{"compound": "Si3C", "space_group": "P-4m2, no. 115", "system": "+3.6% biaxial strain in the (001) plane", "method": "GFN1-xTB (tight binding)", "DOS near E_F (about ±0.2 eV) [states/eV per atom]": 0.088, "E_strain [meV atom⁻¹]": 24.46, "avg. in-plane stress (+ = tension) [GPa]": 6.668}
{"compound": "YBi2", "space_group": "Cmce", "method": "DFT-PBEsol", "atomic volume [Å³/atom]": 29.7}
{"compound": "Zr4HfCN4", "space_group": "R3m, no. 160", "method": "DFT-PBE", "remark": "doubtful: it includes the strain energy of another functional's geometry", "formation energy [eV atom⁻¹]": -1.66}
{"compound": "SiO2", "space_group": "Cc", "measured": "volume 14.65 Å³/atom (diffraction)", "method": "PBE+D3", "atomic volume [Å³/atom]": 13.9}